With r²SCAN, we obtain for the 155Gd Mössbauer spectrum of CsGd2Cu3S5 in Cmcm an isomer shift against a source in SmPd3 (Gd) of 0.54 mm/s, a quadrupole coupling (Gd) of -1.47 mm/s, a field gradient Vzz (Gd) of -3.35 ×10²¹ V/m² and a field gradient's asymmetry (Gd) of 0.95.
With r²SCAN+U, we obtain for nickel(II) pyrovanadate (Ni2V2O7) in #12 an elastic constant (C11) of 198 GPa, an elastic constant (C12) of 98.2 GPa, an elastic constant (C13) of 113 GPa, an elastic constant (C22) of 171 GPa, an elastic constant (C23) of 111 GPa and an elastic constant (C33) of 213 GPa.
Calculations on TmCuPb in #186 with r²SCAN yield a mean Bader charge (Tm) of 1.55 e, a mean Bader charge (Cu) of -0.54 e and a mean Bader charge (Pb) of -1.01 e.
Calculations on La4RhGa12 in Im-3m with r²SCAN yield a formation energy of -0.6 eV/atom.
With r²SCAN, we obtain for Y2RuRh3Si4 in #115 a mean Bader charge (Y) of 1.78 e, a mean Bader charge (Ru) of -1.12 e, a mean Bader charge (Rh) of -1.13 e and a mean Bader charge (Si) of 0.24 e.
Calculations on Zr6GaSn2 in #189 with r²SCAN yield a bulk modulus of 113 GPa.
With r²SCAN+U+rVV10, we obtain for K2PbCuCl6 in P21/c an energy above hull of 50 meV/atom, a density of 3.54 g/cm³ and a formation energy with spin-orbit coupling of -1.478 eV/atom.
Calculations on Mg2Co3Sb in #166 with r²SCAN yield a mean Bader charge (Mg) of 1.59 e, a mean Bader charge (Co) of -0.73 e and a mean Bader charge (Sb) of -0.98 e.
Calculations on C12H14Cl4N2O2U in #2 with r²SCAN+rVV10 yield an electrons per atom (filled shells, N 2p) of 3.5, a band centre from the valence band top (filled shells, N 2p) of -6.47 eV, an electrons per atom (filled shells, H 1s) of 0.7, a band centre from the valence band top (filled shells, H 1s) of -5.43 eV, an electrons per atom (filled shells, U 6d) of 1.8 and a band centre from the valence band top (filled shells, U 6d) of -2.56 eV.
With r²SCAN, we obtain for Li11TiP5 in #8 a formation energy of -0.8 eV/atom.
With r²SCAN, we obtain for Mg2Co3P in #194 an electrons per atom (filled shells, Co 3d) of 7.9, a band centre from the Fermi level (filled shells, Co 3d) of -2.56 eV, an electrons per atom (filled shells, P 3p) of 4.2 and a band centre from the Fermi level (filled shells, P 3p) of -5.03 eV.
With r²SCAN, we obtain for ZrSn in #62 a colour CIELAB (L*) of 75, a colour CIELAB (a*) of -1, a colour CIELAB (b*) of 5 and a colour CIELAB (C*) of 5.
Calculations on C14H18F4I2N2S2 in #2 with r²SCAN+rVV10 yield a hole mass (at 4° from b) of 7.2 m_e and a hole mass (at 7° from the normal to the bc plane) of 16 m_e.
With r²SCAN, we obtain for PtCu3Au4 in #12 a unscreened plasma energy of free electrons of 6.52 eV, a least unscreened plasma energy over polarisations of 5.93 eV, a plasmonic quality −ε1/ε2 at 633 nm of 0.67, a sunlight absorbed by an opaque piece of 29 %, a daylight through a 10 nm film of 29 % and a width of hyperbolic range of 0.00 eV.
Calculations on La2Cu6P3 in #189 with r²SCAN yield an absorption of a small sphere in water (400 to 700 nm) of 14 μm²/μm³ and an absorption of a small sphere in water (700 to 1350 nm) of 7.7 μm²/μm³.
Calculations on CuSbO3F in P-1 with r²SCAN+U yield an electrons per atom (filled shells, O 2p) of 5.1, a band centre from the valence band top (filled shells, O 2p) of -2.85 eV, an electrons per atom (filled shells, F 2p) of 5.6 and a band centre from the valence band top (filled shells, F 2p) of -4.33 eV.
With r²SCAN+rVV10, we obtain for CaS2O3·6H2O in #2 a mean Bader basin volume (Ca) of 11.5 Å³, a mean Bader basin volume (H) of 2.0 Å³, a mean Bader basin volume (S) of 17.6 Å³ and a mean Bader basin volume (O) of 16.4 Å³.
Calculations on Y2Sc3Pt2 in #12 with r²SCAN yield a plasma frequency of 2.15 eV, a rms Fermi velocity of 2.05 ×10⁵ m/s, a resistivity times mean free path of 24.6 ×10⁻¹⁶ Ω m², a lowest plasma frequency of 1.52 eV, a highest plasma frequency of 2.90 eV and a resistivity times mean free path along best axis of 14.2 ×10⁻¹⁶ Ω m².
With r²SCAN+U, we obtain for Ti2V4O9 in #165 a hole mass (in the ab plane) of 5.4 m_e and a hole mass (along c) of 2.1 m_e.
Calculations on Ag3Sb in Pmmn with r²SCAN yield a plasma frequency of 3.31 eV, a rms Fermi velocity of 6.39 ×10⁵ m/s, a resistivity times mean free path of 30.2 ×10⁻¹⁶ Ω m², a lowest plasma frequency of 3.02 eV, a highest plasma frequency of 3.65 eV and a resistivity times mean free path along best axis of 24.4 ×10⁻¹⁶ Ω m².
With r²SCAN+rVV10, we obtain for Cs2PaBr2Cl4 in #12 a magnetic moment of 0.1 μB/atom.
With r²SCAN, we obtain for Sr3Cu2IrO9 in #164 a shear modulus of 72.7 GPa, a Young's modulus of 188 GPa, a Poisson ratio of 0.29, a density of 6.81 g/cm³, a hydrostatic bulk modulus of 150 GPa and a universal anisotropy index of 0.14.
Experiment gives Ce2O3 (P-3m1) a band gap of 2.4 eV (optical measurement). With HSE06, we obtain for bixbyite dicerium trioxide a calculated band gap of 2.4 eV.
Calculations on LaPdSn4 in Cmcm with r²SCAN yield a reflectance (450 nm) of 60 %, a reflectance (550 nm) of 65 %, a reflectance (633 nm) of 65 % and a reflectance (650 nm) of 65 %.
Calculations on RaNi3V2O8(OH)2 in #166 with r²SCAN+U yield an electron density of states mass of 8.6 m_e, an effective density of conduction states at 300 K of 6.3e+20 per cm³, a distance to the next conduction band of its spin of 0.00 eV, a hole mass of 7.6 m_e, a hole density of states mass of 9.1 m_e and an effective density of valence states at 300 K of 6.9e+20 per cm³.
Calculations on Ba2ZnPN in #11 with r²SCAN+rVV10 yield a distance to the next valence band of 0.43 eV.
Calculations on Rb4(O2)Br3 in #15 with r²SCAN+rVV10 yield a distance to the next valence band of its spin of 0.00 eV and a distance to the valence top of the other spin of 0.45 eV.
With r²SCAN, we obtain for ScHf2AuN in #123 a mean Bader charge (Sc) of 1.56 e, a mean Bader charge (Hf) of 1.58 e, a mean Bader charge (Au) of -2.62 e and a mean Bader charge (N) of -2.09 e.
With r²SCAN+U, we obtain for NaCa2CeO4 in I4/mmm a volume of 14 Å³/atom.
With r²SCAN+rVV10, we obtain for Mg(XeF2)2(AsF6)2 in #55 a mean Bader basin volume (Mg) of 4.6 Å³, a mean Bader basin volume (As) of 5.0 Å³, a mean Bader basin volume (Xe) of 32.1 Å³ and a mean Bader basin volume (F) of 14.7 Å³.
With r²SCAN, we obtain for CaNiAl3 in #107 a states at the Fermi level of 0.45 per eV per atom.
With r²SCAN, we obtain for Sc4PdInGa2 in #166 a plasma frequency of 3.51 eV, a rms Fermi velocity of 4.38 ×10⁵ m/s, a resistivity times mean free path of 18.4 ×10⁻¹⁶ Ω m², a lowest plasma frequency of 3.49 eV, a highest plasma frequency of 3.52 eV and a resistivity times mean free path along best axis of 18.1 ×10⁻¹⁶ Ω m².